First-principles data

Q: What does DFT-PBE give for TiMoGe2 (titanium molybdenum germanide) (P-6m2, #187) (+0.8% biaxial strain parallel to (0001))?
A: The volume is 16.3 Å^3/atom.

Q: What does DFT-PBEsol give for ordered MgS0.25Se0.25Te0.5 (Aem2, #39)?
A: The volume is 28.4 Å^3/atom.

Q: What does DFT-PBE give for CN2Ti2V (C2, #5) (C2-ordered)?
A: The volume is 9.5 Å^3/atom.

Q: What does DFT-PBE give for YTe (yttrium telluride) (P-6m2, #187)?
A: The volume is 29.6 Å^3/atom.
In the lab, YTe (Fm-3m) shows a volume of 28.30 Å³/atom (diffraction).

Task: estimate the DFT-PBE result for RuCoNiSi6 (ruthenium cobalt nickel silicide) (P3m1, #156).
Answer: volume 13.8 Å^3/atom

Q: What does PBE+D4 give for NaH (sodium hydride) (Fm-3m, #225) (-2.25% biaxial strain parallel to (001))?
A: The volume is 13.3 Å^3/atom.
In experiments on unstrained NaH (Fm-3m), the volume is 14.53 Å³/atom (diffraction).

Task: estimate the rev-vdW-DF2 result for TiNbAl6 (C2/m) (+2% biaxial strain in the (100) plane).
Answer: volume 16.4 Å^3/atom

Q: What does PET-OMat-S+D3(BJ) (machine-learned potential) give for O2Si (I-4m2, #119) (+0.75% biaxial strain parallel to (100))?
A: The volume is 21.4 Å^3/atom.
Experimentally, unstrained O2Si (P3221) has a volume of 12.57 Å³/atom (diffraction).

Task: estimate the DFT-PBEsol result for intermetallic NbMoAl10 (R-3, #148).
Answer: volume 15.6 Å^3/atom

Task: estimate the DFT-PBE result for intermetallic RuNiAl3 (I4mm, #107) (at 2.5 GPa).
Answer: volume 13.2 Å^3/atom

Task: estimate the DFT (LDA) result for ordered InSb0.5P0.5 (P4mm, #99).
Answer: volume 24.4 Å^3/atom

Q: What does SevenNet-0 (machine-learned potential) give for FH2La (P6/mmm, #191)?
A: The volume is 17.6 Å^3/atom.

Task: estimate the DFT (LDA) result for CdHgZnS3 (cadmium mercury zinc sulfide) (P3m1, #156).
Answer: volume 22.5 Å^3/atom

Task: estimate the PET-MAD-S 1.6 (machine-learned potential) result for In6N5Sb (Cm).
Answer: volume 18.0 Å^3/atom

Q: What does DFT-PBEsol give for Pb2BiTaO6 (P4/mmm)?
A: The volume is 15.0 Å^3/atom.

Task: estimate the PET-MAD-S 1.6 (machine-learned potential) result for ReMoO6 (rhenium molybdenum oxide) (P4mm, #99).
Answer: volume 13.5 Å^3/atom

Q: What does DFT-PBEsol give for ordered In0.5GaAl0.5O3 (Cm, #8)?
A: The volume is 11.1 Å^3/atom.

Q: What does DFT-PBEsol give for Nb2VN3 (niobium vanadium nitride) (C2/m, #12) (+3% biaxial strain parallel to (001))?
A: The volume is 10.2 Å^3/atom.

Task: estimate the r²SCAN+rVV10 result for GeO (P4/nmm, #129) (at 0.5 GPa).
Answer: volume 13.4 Å^3/atom

Q: What does DFT-PBEsol give for Cd4SeTe3 (P3m1) (+2% biaxial strain in the (0001) plane)?
A: The volume is 33.4 Å^3/atom.

Task: estimate the PET-OMat-S (machine-learned potential) result for CNNb2 (R-3m, #166) (+1% biaxial strain parallel to (10-10)).
Answer: volume 11.5 Å^3/atom

Q: What does DFT-PBE give for PbCdCl4 (lead cadmium chloride) (P4/mmm, #123)?
A: The volume is 26.5 Å^3/atom.

Q: What does MACE-MPA-0 (machine-learned potential) give for La5Sn3 (P63/mcm)?
A: The volume is 33.9 Å^3/atom.

Task: estimate the DFT-PBE result for AuCuSn8 (C222) (-1.2% biaxial strain in the (100) plane).
Answer: volume 25.1 Å^3/atom